DFT results

We ran PBE+D3(BJ) on AlPS2Te2 (C2) (-1.5% biaxial strain in the (001) plane) and found that its computed bandgap energy is 0.46 eV.
When tetragonal germanium(IV) oxide (+2% biaxial strain in the (100) plane, other dimensions held) is calculated with DFT (r2SCAN), the mean nearest-neighbour distance is 1.907 Å, the minimum distance from Ge to its nearest neighbors is 1.907 Å and the longest Ge–X distance (X = first-shell neighbor) is 1.935 Å.
When Ti3NbIrCu5 (Amm2) (at 8 GPa) is calculated with DFT (r2SCAN), the electronic DOS in a window of about ±0.2 eV centered on the Fermi energy is 0.482 states/eV per atom.
We ran GFN1-xTB (tight binding) on orthorhombic titanium(IV) oxide (Pnma, no. 62) (remark: doubtful: it relaxed to a cell whose proportions differ from the given one's by over 8%) and found that its mean atomic volume is 14.8 Å³/atom. Experimentally, TiO2 (P42/mnm) has a volume of 10.39 Å³/atom (diffraction).